We ran PBE on YCo₄Si [P6̄m2] and found that its lattice parameter along the a axis is 5.052 Å and its lattice parameter c is 3.720 Å.
When F substituting for O (4-fold site) in Mn2V2O7 [C2/m] (1 in 21) is calculated with PBEsol, the lattice parameter along the a axis is 6.247 Å, the b-axis lattice constant is 8.675 Å, the lattice parameter c is 5.042 Å, the mean distance between the dopant and the closest atom is 1.924 Å and the change in cell volume per atom is 1.458 %.
We ran PBEsol on WMoN₂ [P3m1] and found that its lattice parameter along the a axis is 2.904 Å, its lattice parameter c is 6.315 Å, its calculated density is 11.08 g cm⁻³, its mean NN distance is 1.978 Å and its shortest interatomic distance is 1.967 Å.
When NaNbN₂ [R3̄m] is calculated with PBEsol, the lattice parameter along the a axis is 3.108 Å, the lattice parameter c is 16.88 Å, the calculated density is 5.077 g cm⁻³, the mean NN distance is 2.197 Å and the mean separation ⟨d⟩ between sodium and its 6 closest neighbors is 2.488 Å. Experimentally, NaNbN2 (R-3m) has a = 3.144, c = 16.942 Å (single crystal, single-crystal diffraction).
We ran rev-vdW-DF2 on W3MoSe4Te4 [P3m1] and found that its lattice parameter along the a axis is 3.416 Å and its lattice parameter c is 27.20 Å.
We ran PBEsol on a (100) film of ZrO2 (about 8 Å thick) and found that its lattice parameter along the a axis is 5.054 Å, its b-axis lattice constant is 5.073 Å, its mean NN distance is 2.021 Å and its separation of the outermost nuclei along the surface normal is 7.169 Å.
When Sn_Ge in GeSb₂S₂Te₂ [R3m] (substituted fraction x = 1/4) is calculated with rev-vdW-DF2, the lattice parameter along the a axis is 4.122 Å, the lattice parameter c is 39.01 Å, the average distance from the impurity site to the 6 nearest atoms is 3.008 Å and the change in cell volume per atom is 1.494 %.
We ran PBE on substitutional vanadium on the Hf site (site 2 of 2) in Hf₃TiN₄ [P1̄] (+1.5% (010) biaxial strain ({110} of the parent cubic lattice), 1 out of 12 replaced) and found that its lattice parameter along the a axis is 3.124 Å, its b-axis lattice constant is 5.551 Å, its lattice parameter c is 5.588 Å, its average distance from the impurity site to the 6 nearest atoms is 2.238 Å and its change in cell volume per atom is -0.664 %.
When Hf₇TiC₄N₄ [Pmm2] is calculated with PBE, the lattice parameter along the a axis is 3.236 Å, the b-axis lattice constant is 9.072 Å and the lattice parameter c is 6.482 Å.
When TaMoSe3Te [P3m1] is calculated with rev-vdW-DF2, the lattice parameter along the a axis is 3.431 Å and the lattice parameter c is 13.23 Å.
When BiInSb2Te6 [Cm] is calculated with PBE+D3(BJ), the lattice parameter along the a axis is 20.01 Å, the b-axis lattice constant is 4.306 Å, the lattice parameter c is 7.429 Å, the calculated density is 6.976 g cm⁻³, the mean NN distance is 3.011 Å and the interaxial angle β in the conventional cell is 97.44 degrees.
We ran PBE on As_S in a sheet of germanium monosulfide (substituted fraction x = 1/16) and found that its lattice parameter along the a axis is 3.721 Å, its b-axis lattice constant is 4.230 Å, its separation of the outermost nuclei along the surface normal is 2.831 Å, its average distance from the impurity site to the 3 nearest atoms is 2.619 Å and its per-atom area change ΔA/A_0 is -2.696 %.
When Fe2Ni [Immm] is calculated with PBEsol, the lattice parameter along the a axis is 2.493 Å, the b-axis lattice constant is 3.402 Å, the lattice parameter c is 7.788 Å, the calculated density is 8.567 g cm⁻³, the mean NN distance is 2.471 Å and the shortest interatomic distance is 2.471 Å.
We ran PBEsol on NiAg₃ [Pm3̄m] and found that its lattice parameter along the a axis is 3.918 Å, its calculated density is 10.56 g cm⁻³, its mean NN distance is 2.770 Å and its shortest interatomic distance is 2.770 Å.
We ran PBEsol on corundum-type gallium oxide and found that its lattice parameter along the a axis is 5.006 Å, its lattice parameter c is 13.46 Å, its calculated density is 6.394 g cm⁻³, its mean NN distance is 1.932 Å and its mean separation ⟨d⟩ between gallium and its 6 closest neighbors is 2.006 Å. In the lab, Ga2O3 (R-3c) shows a = 4.982, c = 13.433 Å (powder) and a density of 6.44 g/cm³ (α, X-ray density).
When P substituting for Ge (site 1 of 3) in Si4Ge3Sn [P3m1] (1 in 12) is calculated with r2SCAN, the lattice parameter along the a axis is 3.988 Å, the lattice parameter c is 13.07 Å, the average distance from the impurity site to the 4 nearest atoms is 2.400 Å and the change in cell volume per atom is -0.710 %.